First-principles data

compound; symmetry; method; cell parameter a [Å]; lattice parameter b [Å]; c [Å]; volumetric mass density [g/cm3]; avg. NN distance rNN [Å]; avg. distance from Hf to its 16 NNs [Å]; measured
HfNiGe; Pnma; DFT-r2SCAN; 6.481; 3.844; 7.260; 11.38; 2.502; 3.020; a = 6.5, b = 3.81, c = 7.29 Å (quoted from experiment, on the paper's own axes)